First-principles data

## lead cadmium fluoride PbCdF6 [R-3, #148]
DFT (r2SCAN) results
bulk modulus K: 18 GPa

## double perovskite bismuth nickel manganese oxide [P21/c, #14], double counting: fixed, bands: pbesol, kelvin: 600
PBEsol+DMFT at 600 K with a fixed double counting results
smaller of the magnetic-ion shares of the valence and conduction band edge states in DMFT, taken as 0 when no gap exists or a wide band sets it: 22 %

## La3RhPd intermetallic [P21/c, #14]
DFT (r2SCAN) results
net magnetic moment μ: 0.00 μ_B/atom

## CaGeO5Ti [C2/c, #15]
hybrid DFT (HSE06) results
computed bandgap energy: 4.48 eV

## α-anhydrous magnesium sulfate
DFT (r2SCAN) results
bulk modulus K: 77 GPa
expt.: bulk modulus = 64.11 GPa (neutron powder diffraction to 6.4 GPa at room temperature)

## AlRu2O6 [P42/mnm], double counting: following, bands: r2scan, kelvin: 600
r2SCAN+DMFT at 600 K results
smaller of the magnetic-ion shares of the valence and conduction band edge states in DMFT, taken as 0 when no gap exists or a wide band sets it: 0.00 %

## Er3Fe2Si3 [Cmcm], (010) surface, no spin
DFT (PBEsol) results
work function φ: 2.91 eV

## schreibersite (triiron phosphide)
DFT (r2SCAN) results
volume per atom: 11.4 Å³/atom

## Ir2Pb3 intermetallic [R-3c, #167]
DFT (r2SCAN) results
volume per atom: 24.1 Å³/atom

## beta-K2SO4-type caesium selenate
DFT (r2SCAN) results
modulus of rigidity: 12 GPa
Young's modulus E: 31 GPa

## Sc4Ir3 intermetallic [R-3, #148], (02-21) face
DFT (r2SCAN) results
work function φ: 3.20 eV

## Li4MgGe [P-3m1], (10-10) surface
DFT (r2SCAN) results
specific surface energy: 0.56 J m⁻²